Calculated properties

compound  symmetry  functional  energy of formation [eV/atom]  expt.
SiS$_2$ (silicon disulfide)  Pna2$_1$, orthorhombic  r2SCAN  -0.7  SiS2 (Ibam): formation enthalpy -250 kJ/mol (298 K, thermochemical tables)
AlZn$_2$MgLa$_4$  R-3m, rhombohedral  r2SCAN  -0.3  -